At the r2SCAN level, monoclinic NaN<sub>3</sub> shows a density of 1.957 g/cm³, a mean distance to the nearest neighbour of 1.493 Å, a lattice constant a of 6.085 Å, a lattice constant b of 3.629 Å, a lattice constant c of 5.176 Å and a β of the conventional cell of 105.1 °. Experiment gives it a = 6.211, b = 3.658, c = 5.323 Å (on the paper's own axes). Experiment gives NaN3 (F5_1, trigonal, R-3m) a density of 1.846 g/cm³.